First-principles data

r²SCAN gives BaV2O6 (space group C222) a highest mode slope of 3.8 cm-1/GPa, a highest mode Gruneisen parameter of 0.21, a least Gruneisen parameter of modes from 50 cm-1 of -2.1 and a bulk modulus of 56 GPa. In the lab, BaV2O6 (C222) shows a bulk modulus of 50 GPa (powder X-ray diffraction in a diamond anvil cell below 4 GPa).